According to LDA, ZnSnO2 [P-4m2, tetragonal] has a crystallographic density Dx of 6.352 g/cm3, a mean distance to the closest neighbouring atom of 2.068 Å, a lattice constant a of 3.256 Å, a c of 10.66 Å and an average Sn-site bond length (4 nearest neighbors) of 2.282 Å.

At the PBE level, ZrHf3O8 [P-43m, cubic] shows a crystallographic density Dx of 9.402 g/cm3, a mean distance to the closest neighbouring atom of 2.099 Å, a lattice constant a of 5.108 Å and an average Zr-site bond length (4 nearest neighbors) of 2.039 Å.

At the PBE level, InSb [Immm, orthorhombic] shows a crystallographic density Dx of 6.966 g/cm3, a mean distance to the closest neighbouring atom of 3.065 Å, a lattice constant a of 3.266 Å, a lattice parameter b of 5.635 Å, a c of 6.129 Å and a shortest In nearest-neighbor distance of 3.065 Å. Measurements on InSb (Immm) find a = 3.18 Å (synchrotron X-ray diffraction, on the paper's own axes). Measurements on InSb (cubic -43m, F-43m) find a density of 5770 kg/m³.

According to PBEsol, CdHg4Se5 [R3m] has a crystallographic density Dx of 7.535 g/cm3, a mean distance to the closest neighbouring atom of 2.655 Å, a lattice constant a of 4.340 Å, a c of 53.09 Å and an average Se-site bond length (4 nearest neighbors) of 2.656 Å.

At the PBE level, KCl [P63/mmc] shows a crystallographic density Dx of 1.554 g/cm3, a mean distance to the closest neighbouring atom of 3.115 Å, a lattice constant a of 5.395 Å, a c of 6.321 Å and a shortest K nearest-neighbor distance of 3.115 Å. Measurements on KCl (Fm-3m) find a density of 1.98 g/cm³ (specific gravity).

At the PBE level, In2CuSn [P3m1] shows a crystallographic density Dx of 7.249 g/cm3, a mean distance to the closest neighbouring atom of 2.878 Å, a lattice constant a of 3.460 Å, a c of 9.101 Å and an average In-site bond length (12 nearest neighbors) of 3.319 Å.

At the PBEsol level, PbZrO2Se [P4/mmm] shows a crystallographic density Dx of 7.343 g/cm3, a mean distance to the closest neighbouring atom of 2.366 Å, a lattice constant a of 4.133 Å, a c of 5.421 Å and an average Pb-site bond length (12 nearest neighbors) of 3.246 Å.

According to r2SCAN, ZnCdSi4O10 [Amm2, orthorhombic] has a crystallographic density Dx of 4.650 g/cm3, a mean distance to the closest neighbouring atom of 1.737 Å, a lattice constant a of 9.970 Å, a lattice parameter b of 3.087 Å, a c of 10.45 Å and an average Si-site bond length (6 nearest neighbors) of 1.888 Å.

According to PBE+D3(BJ), Ti3ReS4Se4 [P-6m2] has a crystallographic density Dx of 5.527 g/cm3, a mean distance to the closest neighbouring atom of 2.465 Å, a lattice constant a of 3.346 Å, a c of 23.98 Å and an average Ti-site bond length (6 nearest neighbors) of 2.503 Å.

At the PBEsol level, PbSnTl2I6 [P4/mmm, tetragonal] shows a crystallographic density Dx of 5.411 g/cm3, a mean distance to the closest neighbouring atom of 3.299 Å, a lattice constant a of 8.647 Å, a c of 6.141 Å and an average Tl-site bond length (12 nearest neighbors) of 4.330 Å.

According to LDA, AlN has a crystallographic density Dx of 3.318 g/cm3, a mean distance to the closest neighbouring atom of 1.879 Å, a lattice constant a of 3.093 Å, a c of 4.954 Å and an average N-site bond length (4 nearest neighbors) of 1.882 Å. Measurements on it find a density of 3.25 g/cm³ (wurtzite, 300 K) and a = 3.11, c = 4.975 Å (hcp).

At the PBEsol level, SSi3O8 [C2, monoclinic] shows a crystallographic density Dx of 2.462 g/cm3, a mean distance to the closest neighbouring atom of 1.603 Å, a lattice constant a of 7.514 Å, a lattice parameter b of 6.348 Å, a c of 6.964 Å and a ∠(a, c) of the conventional cell of 97.15 °.

At the PBE level, Zr3CN2 [P-3m1, trigonal] shows a crystallographic density Dx of 6.962 g/cm3, a lattice constant a of 3.283 Å and an average Zr-site bond length (6 nearest neighbors) of 2.319 Å.

According to PBE+D3(BJ), 1T-VTe2 [P-3m1, trigonal] has a crystallographic density Dx of 7.234 g/cm3, a mean distance to the closest neighbouring atom of 2.675 Å, a lattice constant a of 3.574 Å, a c of 6.351 Å and an average Te-site bond length (3 nearest neighbors) of 2.675 Å. Experiment gives it a = 3.689, c = 6.405 Å (CdI2 type).

At the PBE level, BiAg3 [Pm-3m, cubic] shows a crystallographic density Dx of 10.51 g/cm3, a mean distance to the closest neighbouring atom of 3.099 Å, a lattice constant a of 4.382 Å and an average Bi-site bond length (12 nearest neighbors) of 3.099 Å.

At the PBEsol level, SnAgNi2 [Fm-3m, cubic] (+3.6% (110) biaxial strain) shows a crystallographic density Dx of 9.758 g/cm3, a mean distance to the closest neighbouring atom of 2.602 Å, a shortest Ag nearest-neighbour distance of 2.630 Å, a longest center-to-vertex distance in the Ag coordination polyhedron of 2.713 Å and an εzz (z normal to the (110) plane) of -3.286 %.

According to PBE, Ga2YN3 [P3m1, trigonal] has a crystallographic density Dx of 5.385 g/cm3, a mean distance to the closest neighbouring atom of 2.013 Å, a lattice constant a of 3.382 Å, a c of 8.418 Å and an average Y-site bond length (4 nearest neighbors) of 2.203 Å.

According to PBE, La3ScO6 [P3m1] has a crystallographic density Dx of 6.036 g/cm3, a mean distance to the closest neighbouring atom of 2.314 Å, a lattice constant a of 3.843 Å, a c of 12.00 Å and an average Sc-site bond length (4 nearest neighbors) of 2.182 Å.

According to r2SCAN, WRuCN [P63mc, hexagonal] has a crystallographic density Dx of 12.25 g/cm3, a mean distance to the closest neighbouring atom of 2.055 Å, a lattice constant a of 2.889 Å, a c of 11.67 Å and an average W-site bond length (6 nearest neighbors) of 2.170 Å.

According to PBEsol, NiZr3Si4 [Pm, monoclinic] has a crystallographic density Dx of 5.681 g/cm3, a mean distance to the closest neighbouring atom of 2.489 Å, a lattice constant a of 5.125 Å, a lattice parameter b of 3.792 Å, a c of 6.798 Å and a ∠(a, c) of the conventional cell of 100.3 °.

At the PBE level, PdPt3Si4 [Pm, monoclinic] shows a crystallographic density Dx of 10.91 g/cm3, a mean distance to the closest neighbouring atom of 2.441 Å, a lattice constant a of 5.634 Å, a lattice parameter b of 3.601 Å, a c of 6.030 Å and a ∠(a, c) of the conventional cell of 90.12 °.

According to PBE+D3(BJ), MgSnO2 [P21/m, monoclinic] has a crystallographic density Dx of 4.606 g/cm3, a mean distance to the closest neighbouring atom of 2.041 Å, a lattice constant a of 4.934 Å, a lattice parameter b of 3.516 Å, a c of 7.436 Å and a ∠(a, c) of the conventional cell of 101.9 °.

At the PBEsol level, Al7Rh [Pmmm, orthorhombic] shows a crystallographic density Dx of 3.979 g/cm3, a mean distance to the closest neighbouring atom of 2.684 Å, a lattice constant a of 2.863 Å, a lattice parameter b of 3.830 Å, a c of 11.10 Å and an average Rh-site bond length (12 nearest neighbors) of 2.729 Å.

According to PBE, Mg2STe [P3m1] has a crystallographic density Dx of 3.052 g/cm3, a mean distance to the closest neighbouring atom of 2.555 Å, a lattice constant a of 4.317 Å, a c of 7.019 Å and an average Mg-site bond length (4 nearest neighbors) of 2.649 Å.